Relaxed structures from a DFT study of Pd on Cd's site in CdS (F-43m)

They can include metastable forms and reference structures, such as a clean host or a free molecule. Learned potentials proposed many of the starting structures, and made any amorphous part.

A periodic cell (Cd26PdS27, charge +2, net moment 2 μB), relaxed in HSE06:
54
Lattice="-8.8163 0 8.8163 0 8.8163 8.8163 -8.8163 8.8163 0" pbc="T T T"
Cd -2.943 2.958 0.041
Cd -5.866 5.869 0.04
Cd -2.944 0.044 2.944
Cd -5.87 2.943 2.943
Cd -0.043 2.958 2.947
Cd -2.953 5.894 2.948
Cd -5.878 8.806 2.939
Cd -8.775 5.869 2.952
S -4.408 4.4 4.409
S -7.347 7.353 4.408
S -10.279 10.273 4.413
Cd -5.873 0.043 5.871
Cd -2.947 2.943 5.872
Cd -8.773 2.957 5.871
Cd -11.748 5.888 5.884
Cd -5.865 5.894 5.867
Cd -0.043 5.87 5.864
Cd -8.813 8.819 5.896
Cd -2.936 8.806 5.878
Cd -5.881 11.754 5.882
S -7.343 4.418 7.347
S -10.285 7.342 7.347
S -4.405 7.354 7.349
S -7.344 10.283 7.347
S -10.284 13.209 7.349
S -13.223 10.272 7.355
Cd -5.871 2.958 8.777
Cd -8.815 5.897 8.816
Cd -2.95 5.87 8.774
Cd -11.738 8.819 8.818
Cd -5.895 8.819 8.813
Cd -8.817 11.745 8.816
Pd -8.813 17.599 8.82
S -16.266 10.199 10.183
S -10.189 16.238 10.189
S -10.286 4.419 10.288
S -7.344 7.342 10.287
S -13.226 7.354 10.284
S -10.287 10.283 10.287
S -4.408 10.273 10.279
S -13.224 13.222 10.283
S -7.348 13.209 10.284
Cd -5.883 5.89 11.75
Cd -8.819 8.819 11.736
Cd -11.75 11.754 11.752
S -10.284 7.352 13.224
S -13.222 10.283 13.226
S -7.352 10.273 13.221
S -16.166 13.221 13.224
S -10.281 13.22 13.227
S -13.223 16.168 13.226
S -13.221 13.22 16.168
S -10.177 10.193 16.272
S -16.26 16.238 16.26

A periodic cell (Cd26PdS27, charge +4), relaxed in DD-RSH-CAM with forces of up to 0.19 eV/Å left:
54
Lattice="-8.8163 0 8.8163 0 8.8163 8.8163 -8.8163 8.8163 0" pbc="T T T"
Cd -3.282 3.216 0.299
Cd -2.994 5.898 2.909
Cd -3.027 0.039 3.006
Cd -5.855 8.626 2.964
Cd -0.234 3.193 3.185
S -4.444 4.402 4.374
S -7.421 7.33 4.383
S -10.312 10.261 4.395
Cd -8.514 3.213 5.531
Cd -3.318 8.539 5.503
Cd -5.812 0.035 5.787
Cd -2.984 2.93 5.835
Cd -0.129 5.843 5.809
Cd -5.909 5.894 5.828
Cd -11.732 5.862 5.896
Cd -8.846 8.824 5.884
Cd -5.95 11.712 5.881
S -7.388 4.439 7.338
S -10.32 7.355 7.311
S -4.466 7.361 7.327
S -13.242 10.259 7.319
S -7.402 10.286 7.323
S -10.326 13.203 7.307
Cd -5.631 3.192 8.586
Cd -3.004 5.843 8.693
Cd -8.851 5.975 8.783
Cd -11.75 8.823 8.784
Cd -5.978 8.832 8.769
Cd -8.849 11.761 8.782
Cd -5.87 14.606 8.832
Pd -8.848 16.849 8.781
S -8.604 1.256 9.031
S -10.298 4.444 10.249
S -13.255 7.332 10.211
S -10.309 10.285 10.227
S -7.37 7.351 10.261
S -4.441 10.208 10.268
S -7.361 13.176 10.27
S -13.193 13.274 10.3
S -10.325 16.088 10.277
S -16.086 10.565 10.369
Cd -5.928 5.908 11.703
Cd -8.864 8.832 11.652
Cd -11.749 11.71 11.683
Cd -5.887 11.723 11.743
Cd -8.797 14.608 11.761
S -13.343 10.315 13.106
S -10.31 7.365 13.167
S -7.362 10.207 13.186
S -10.342 13.187 13.191
S -13.229 16.09 13.217
S -16.151 13.275 13.254
S -13.255 13.188 16.104
S -16.173 16.082 16.119

A periodic cell (Cd26PdS27, charge +3, net moment 1 μB), relaxed in DD-RSH-CAM with forces of up to 0.12 eV/Å left:
54
Lattice="-8.8163 0 8.8163 0 8.8163 8.8163 -8.8163 8.8163 0" pbc="T T T"
Cd -3.261 3.223 0.287
Cd -5.887 8.616 2.93
Cd -3.009 0.091 3.008
Cd -0.172 3.14 3.114
S -4.444 4.418 4.373
S -7.421 7.316 4.397
S -10.304 10.315 4.424
Cd -3.315 8.532 5.504
Cd -8.526 3.221 5.555
Cd -5.807 0.09 5.805
Cd -2.949 3.005 5.868
Cd -11.765 5.909 5.864
Cd -5.902 5.892 5.851
Cd -8.848 8.83 5.874
Cd -5.948 11.72 5.866
S -10.322 7.362 7.311
S -4.454 7.36 7.345
S -13.21 10.315 7.328
S -7.4 10.293 7.324
S -10.293 13.29 7.34
S -7.387 4.443 7.355
Cd -5.703 3.138 8.646
Cd -2.994 5.878 8.795
Cd -8.851 5.979 8.783
Cd -11.76 8.83 8.784
Cd -5.97 8.838 8.775
Cd -8.852 11.776 8.78
Pd -8.802 16.467 8.83
S -8.688 0.972 8.951
S -10.28 4.445 10.247
S -13.238 7.318 10.21
S -10.309 10.293 10.231
S -7.388 13.251 10.242
S -7.367 7.354 10.266
S -4.465 10.252 10.268
S -16.176 10.391 10.274
S -13.237 13.252 10.311
S -10.418 16.124 10.394
Cd -11.786 5.894 11.73
Cd -5.899 5.94 11.734
Cd -8.859 8.837 11.662
Cd -11.765 11.719 11.685
Cd -5.921 11.775 11.71
Cd -8.87 14.64 11.768
S -13.351 10.295 13.097
S -10.291 7.362 13.178
S -7.363 10.252 13.165
S -10.368 13.174 13.22
S -16.139 13.255 13.212
S -13.232 16.165 13.214
Cd -8.842 5.88 14.637
S -16.057 16.125 16.027
S -13.228 13.176 16.077
Cd -14.681 14.642 17.574

A periodic cell (Cd26PdS27, charge +2), relaxed in DD-RSH-CAM:
54
Lattice="-8.8163 0 8.8163 0 8.8163 8.8163 -8.8163 8.8163 0" pbc="T T T"
Cd -3.15 3.165 0.289
Cd -6.011 8.679 2.809
Cd -2.958 0.095 2.986
Cd -0.056 3.025 3.022
S -4.447 4.445 4.369
S -7.42 7.326 4.389
S -10.304 10.343 4.428
Cd -3.349 8.535 5.469
Cd -8.526 3.161 5.67
Cd -5.824 0.094 5.852
Cd -2.952 3.035 5.861
Cd -11.762 5.9 5.868
Cd -5.909 5.91 5.856
Cd -8.857 8.838 5.858
Cd -5.936 11.735 5.853
S -10.311 7.362 7.321
S -4.45 7.376 7.342
S -13.202 10.343 7.325
S -7.396 10.299 7.319
S -10.293 13.304 7.338
S -7.343 4.462 7.38
S -8.837 0.998 8.82
Cd -5.795 3.021 8.758
Cd -2.997 5.887 8.808
Cd -8.835 5.976 8.799
Cd -11.775 8.839 8.775
Cd -5.959 8.856 8.782
Cd -8.856 11.783 8.774
Pd -8.806 16.41 8.829
S -13.246 7.329 10.213
S -10.312 10.299 10.235
S -16.244 10.411 10.205
S -7.391 13.26 10.239
S -10.255 4.463 10.289
S -7.35 7.369 10.282
S -4.459 10.268 10.283
S -13.245 13.247 10.306
S -10.416 16.095 10.403
Cd -11.779 5.912 11.723
Cd -8.851 8.856 11.673
Cd -11.778 11.732 11.697
Cd -5.92 11.795 11.712
Cd -5.868 5.943 11.763
Cd -8.89 14.633 11.789
S -13.398 10.275 13.052
S -10.292 7.378 13.182
S -7.349 10.267 13.172
S -16.143 13.252 13.205
S -13.21 16.192 13.234
S -10.343 13.128 13.267
Cd -8.825 5.893 14.637
S -16.047 16.104 16.031
S -13.184 13.132 16.105
Cd -14.662 14.638 17.556

A periodic cell (Cd26PdS27, charge +1, net moment 3 μB), relaxed in DD-RSH-CAM:
54
Lattice="-8.8163 0 8.8163 0 8.8163 8.8163 -8.8163 8.8163 0" pbc="T T T"
Cd -2.942 2.942 0.031
Cd -5.866 5.881 0.03
Cd -2.949 0.055 2.95
Cd -0.03 2.943 2.945
Cd -5.882 2.953 2.936
Cd -2.944 5.868 2.943
Cd -5.868 8.791 2.948
Cd -8.787 5.881 2.951
S -4.407 4.396 4.41
S -7.346 7.348 4.418
S -10.276 10.279 4.423
Cd -5.868 0.055 5.867
Cd -8.787 2.941 5.873
Cd -2.935 2.951 5.881
Cd -11.751 5.89 5.882
Cd -5.873 5.869 5.872
Cd -0.031 5.882 5.865
Cd -8.811 8.817 5.9
Cd -2.945 8.79 5.87
Cd -5.882 11.761 5.882
S -7.349 4.404 7.349
S -10.283 7.339 7.35
S -4.417 7.348 7.347
S -7.345 10.29 7.348
S -13.21 10.279 7.355
S -10.278 13.228 7.353
Cd -5.872 2.943 8.784
Cd -8.816 5.884 8.816
Cd -2.95 5.881 8.784
Cd -11.736 8.817 8.819
Cd -5.896 8.818 8.813
Cd -8.816 11.753 8.816
Pd -8.813 17.614 8.819
S -16.249 10.194 10.198
S -10.214 16.244 10.213
S -10.281 4.405 10.285
S -13.214 7.348 10.287
S -7.348 7.34 10.284
S -10.286 10.29 10.286
S -4.42 10.281 10.28
S -13.228 13.222 10.28
S -7.353 13.228 10.28
Cd -5.883 5.891 11.75
Cd -8.821 8.818 11.733
Cd -11.751 11.761 11.75
S -10.285 7.348 13.215
S -13.222 10.286 13.226
S -7.354 10.28 13.211
S -16.167 13.222 13.221
S -10.281 13.221 13.23
S -13.224 16.173 13.225
S -13.219 13.221 16.17
S -16.234 16.243 16.236
S -10.194 10.19 16.257

A periodic cell (Cd26PdS27, net moment 2 μB), relaxed in DD-RSH-CAM:
54
Lattice="-8.8163 0 8.8163 0 8.8163 8.8163 -8.8163 8.8163 0" pbc="T T T"
Cd -2.913 0.019 2.916
Cd -2.914 5.816 2.919
Cd -8.809 5.936 2.906
Cd -8.776 11.722 2.946
Cd -5.824 8.763 2.995
S -4.405 4.381 4.411
S -7.334 7.317 4.445
S -10.274 10.275 4.421
Cd -2.992 8.774 5.822
Cd -5.902 0.019 5.9
Cd -5.895 5.815 5.904
Cd -11.76 5.894 5.873
Cd -8.809 8.811 5.889
Cd -11.745 11.757 5.889
S -4.434 7.322 7.338
S -7.344 10.289 7.347
S -7.366 4.335 7.367
S -10.277 7.331 7.356
S -13.215 10.275 7.359
S -10.279 13.234 7.353
Pd -8.816 0.168 8.818
Cd -14.73 5.937 8.822
Cd -8.816 5.853 8.816
Cd -2.9 5.938 8.813
Cd -11.746 8.812 8.824
Cd -5.885 8.814 8.809
Cd -8.815 11.766 8.817
Cd -14.692 11.719 8.858
S -10.183 16.281 10.192
S -10.265 4.334 10.267
S -13.191 7.317 10.299
S -7.354 7.334 10.277
S -16.117 10.177 10.335
S -10.286 10.29 10.287
S -4.413 10.277 10.275
S -7.348 13.233 10.285
S -13.209 13.254 10.272
Cd -8.822 8.814 11.745
Cd -11.751 11.784 11.745
Cd -5.883 11.757 11.747
Cd -5.875 5.893 11.757
S -10.294 7.322 13.196
S -13.227 10.316 13.222
S -7.357 10.278 13.216
S -16.175 13.254 13.241
S -10.278 13.256 13.204
S -13.225 16.188 13.224
Cd -8.821 5.939 14.73
Cd -8.86 11.729 14.682
Cd -14.702 11.784 14.699
S -10.334 10.194 16.109
S -13.243 13.256 16.173
S -16.259 16.282 16.264
Cd -11.762 11.727 17.586

A periodic cell (Cd26PdS27, charge -1, net moment 1 μB), relaxed in DD-RSH-CAM:
54
Lattice="-8.8163 0 8.8163 0 8.8163 8.8163 -8.8163 8.8163 0" pbc="T T T"
Cd -2.948 5.884 2.94
S -4.408 4.385 4.409
S -7.335 7.341 4.405
S -10.278 10.273 4.391
Cd -5.87 5.884 5.875
Cd -8.811 8.817 5.863
Cd -11.772 11.712 5.868
Cd -8.824 14.707 5.906
S -7.341 4.413 7.343
S -4.395 7.343 7.338
S -7.338 10.279 7.341
S -10.3 13.178 7.334
S -10.285 7.351 7.35
S -13.252 10.27 7.358
Cd -8.816 5.874 8.817
Cd -11.774 8.817 8.822
Cd -5.86 8.818 8.81
Cd -8.816 11.754 8.816
Cd -11.717 14.713 8.815
Cd -5.915 14.71 8.814
Pd -8.809 17.618 8.82
Cd -14.717 11.76 8.858
S -10.209 16.143 10.221
S -10.29 4.414 10.291
S -13.237 7.342 10.295
S -7.346 7.351 10.285
S -16.168 10.307 10.293
S -10.293 10.28 10.293
S -4.381 10.271 10.277
S -13.215 13.248 10.287
S -7.332 13.179 10.3
Cd -14.723 8.869 11.731
Cd -17.598 11.765 11.742
Cd -8.811 14.707 11.725
Cd -11.68 17.589 11.684
Cd -5.863 5.903 11.768
Cd -8.822 8.818 11.769
Cd -5.863 11.713 11.763
Cd -11.763 11.777 11.761
S -10.296 7.341 13.229
S -13.222 10.292 13.227
S -7.354 10.272 13.244
S -16.158 13.248 13.233
S -10.288 13.247 13.218
S -13.223 16.205 13.224
Cd -11.722 8.87 14.721
Cd -14.685 11.777 14.688
Cd -8.854 11.762 14.709
Cd -11.77 14.719 14.68
Cd -14.769 17.588 14.762
S -10.272 10.3 16.165
S -13.229 13.246 16.163
S -16.237 16.14 16.226
Cd -11.73 11.757 17.59

A periodic cell (Cd26PdS27, charge -2), relaxed in DD-RSH-CAM with forces of up to 0.17 eV/Å left:
54
Lattice="-8.8163 0 8.8163 0 8.8163 8.8163 -8.8163 8.8163 0" pbc="T T T"
Pd -0.564 0.53 0.567
Cd -2.804 0.012 2.805
S -4.396 4.396 4.398
S -7.325 7.324 4.394
S -10.277 10.281 4.424
Cd -5.872 5.868 5.873
Cd -8.8 8.808 5.851
Cd -11.744 11.746 5.875
S -7.332 4.383 7.334
S -10.277 7.329 7.327
S -4.391 7.325 7.328
S -13.218 10.263 7.316
S -7.325 10.278 7.326
S -10.263 13.214 7.314
Cd -8.802 5.864 8.802
Cd -11.763 8.808 8.799
Cd -5.852 8.808 8.799
Cd -14.717 11.698 8.833
Cd -8.799 11.768 8.798
Cd -11.711 14.705 8.82
S -10.276 4.418 10.278
S -13.214 7.315 10.266
S -7.326 7.329 10.279
S -16.13 10.246 10.257
S -10.268 10.268 10.269
S -4.421 10.279 10.278
S -13.215 13.202 10.258
S -7.311 13.212 10.264
S -10.259 16.09 10.263
Cd -17.622 11.651 11.644
Cd -11.738 5.879 11.738
Cd -14.706 8.836 11.705
Cd -5.874 11.744 11.744
Cd -8.817 14.702 11.711
Cd -8.799 8.808 11.763
Cd -11.753 11.76 11.754
Cd -14.656 14.671 11.772
S -10.266 7.315 13.216
S -13.206 10.256 13.21
S -7.314 10.264 13.22
S -16.178 13.186 13.181
S -10.255 13.201 13.216
S -13.172 16.187 13.173
Cd -11.701 8.838 14.709
Cd -8.836 11.698 14.718
Cd -14.659 11.781 14.657
Cd -17.538 14.732 14.719
Cd -11.771 14.671 14.655
Cd -14.716 17.536 14.714
S -10.253 10.245 16.137
S -13.18 13.185 16.178
S -16.184 16.192 16.184
Cd -14.72 14.731 17.536
Cd -11.647 11.653 17.62

A periodic cell (Cd26PdS27, charge +2, net moment 2 μB), relaxed in DD-RSH-CAM:
54
Lattice="-8.8163 0 8.8163 0 8.8163 8.8163 -8.8163 8.8163 0" pbc="T T T"
Cd -2.938 2.949 0.035
Cd -5.871 5.874 0.033
Cd -2.946 0.041 2.947
Cd -5.871 2.94 2.942
Cd -0.037 2.95 2.942
Cd -8.783 5.874 2.946
Cd -2.951 5.893 2.947
Cd -5.882 8.811 2.934
S -4.408 4.4 4.409
S -7.346 7.351 4.408
S -10.281 10.276 4.414
Cd -5.87 0.041 5.869
Cd -8.779 2.948 5.878
Cd -2.946 2.94 5.873
Cd -11.753 5.887 5.879
Cd -5.867 5.893 5.868
Cd -0.035 5.875 5.869
Cd -8.816 8.821 5.891
Cd -2.931 8.811 5.884
Cd -5.879 11.761 5.88
S -7.343 4.418 7.346
S -10.286 7.34 7.347
S -4.406 7.352 7.348
S -7.344 10.282 7.346
S -10.285 13.21 7.347
S -13.221 10.275 7.353
Cd -5.875 2.95 8.782
Cd -8.815 5.893 8.817
Cd -2.946 5.875 8.781
Cd -11.743 8.821 8.816
Cd -5.889 8.821 8.816
Cd -8.817 11.752 8.816
Pd -8.813 17.599 8.819
S -16.261 10.199 10.187
S -10.205 16.242 10.204
S -10.287 4.418 10.289
S -7.344 7.34 10.288
S -13.226 7.352 10.285
S -10.287 10.281 10.287
S -4.409 10.276 10.28
S -13.225 13.22 10.279
S -7.346 13.21 10.286
Cd -8.817 8.821 11.741
Cd -5.878 5.888 11.755
Cd -11.752 11.76 11.753
S -10.286 7.351 13.224
S -13.222 10.278 13.226
S -7.351 10.277 13.22
S -16.17 13.219 13.223
S -10.277 13.218 13.229
S -13.223 16.168 13.226
S -13.22 13.218 16.172
S -16.244 16.242 16.246
S -10.183 10.194 16.268

A periodic cell (Cd26PdS27, net moment 2 μB), relaxed in HSE06 with forces of up to 0.11 eV/Å left:
54
Lattice="-8.8163 0 8.8163 0 8.8163 8.8163 -8.8163 8.8163 0" pbc="T T T"
Cd -8.801 5.905 2.912
Cd -3.002 5.9 2.912
Cd -11.697 8.825 2.899
Cd -0.032 2.988 2.982
S -4.432 4.403 4.406
S -7.352 7.354 4.415
S -10.305 10.293 4.432
Cd -0.056 5.83 5.827
Cd -8.801 2.915 5.903
Cd -3.003 2.915 5.893
Cd -11.743 5.877 5.875
Cd -5.88 5.889 5.883
Cd -8.822 8.827 5.883
S -4.396 7.346 7.348
S -7.34 10.283 7.345
S -10.312 13.185 7.334
S -7.352 4.414 7.357
S -10.296 7.353 7.355
S -13.292 10.263 7.366
Cd -11.691 2.898 8.818
Cd -8.822 5.891 8.822
Pd -17.472 8.816 8.825
Cd -11.782 8.819 8.816
Cd -5.87 8.818 8.812
Cd -8.825 11.746 8.808
Cd -11.704 14.727 8.804
Cd -5.908 2.953 8.859
S -10.172 16.254 10.175
S -10.305 4.43 10.295
S -7.338 7.343 10.287
S -13.293 7.361 10.265
S -16.229 10.325 10.332
S -10.298 10.274 10.278
S -4.395 10.276 10.279
S -13.189 13.242 10.278
S -7.354 13.21 10.273
Cd -8.826 8.811 11.744
Cd -5.879 11.747 11.745
Cd -14.721 8.863 11.766
Cd -11.744 11.762 11.76
Cd -14.669 14.705 11.75
S -10.311 7.33 13.192
S -13.189 10.277 13.245
S -7.355 10.27 13.215
S -16.132 13.227 13.231
S -10.258 13.222 13.225
S -13.194 16.177 13.212
Cd -11.702 8.813 14.724
Cd -5.919 8.783 14.695
Cd -14.668 11.752 14.7
S -16.288 16.138 16.128
S -13.193 13.206 16.181
S -10.159 10.161 16.258
Cd -14.738 14.701 17.59

A periodic cell (Cd26PdS27, net moment 2 μB), relaxed in DD-RSH-CAM:
54
Lattice="-8.8163 0 8.8163 0 8.8163 8.8163 -8.8163 8.8163 0" pbc="T T T"
Cd -8.804 5.907 2.91
Cd -3.005 5.901 2.912
Cd -11.696 8.822 2.894
Cd -0.04 2.991 2.985
S -4.432 4.402 4.406
S -7.353 7.355 4.415
S -10.309 10.292 4.431
Cd -0.06 5.829 5.825
Cd -8.805 2.912 5.906
Cd -3.006 2.915 5.895
Cd -11.743 5.876 5.873
Cd -5.881 5.89 5.883
Cd -8.823 8.827 5.884
S -4.396 7.346 7.347
S -7.338 10.282 7.346
S -10.315 13.188 7.335
S -7.352 4.414 7.356
S -10.296 7.352 7.355
S -13.295 10.263 7.366
Cd -11.692 2.895 8.815
Cd -8.823 5.89 8.823
Pd -17.464 8.817 8.824
Cd -11.785 8.819 8.815
Cd -5.869 8.818 8.813
Cd -8.826 11.746 8.807
Cd -11.704 14.731 8.806
Cd -5.905 2.957 8.86
S -10.17 16.254 10.174
S -10.311 4.43 10.294
S -7.337 7.343 10.287
S -13.296 7.361 10.264
S -16.223 10.335 10.341
S -10.299 10.273 10.279
S -4.394 10.278 10.28
S -13.187 13.243 10.277
S -7.354 13.211 10.272
Cd -8.826 8.81 11.744
Cd -5.881 11.746 11.744
Cd -14.718 8.864 11.77
Cd -11.743 11.763 11.762
Cd -14.669 14.705 11.75
S -10.315 7.332 13.193
S -13.187 10.275 13.247
S -7.355 10.269 13.216
S -16.131 13.226 13.23
S -10.252 13.222 13.226
S -13.191 16.178 13.209
Cd -11.701 8.815 14.729
Cd -5.917 8.777 14.691
Cd -14.668 11.753 14.7
S -16.278 16.127 16.123
S -13.189 13.204 16.181
S -10.16 10.164 16.26
Cd -14.734 14.695 17.587
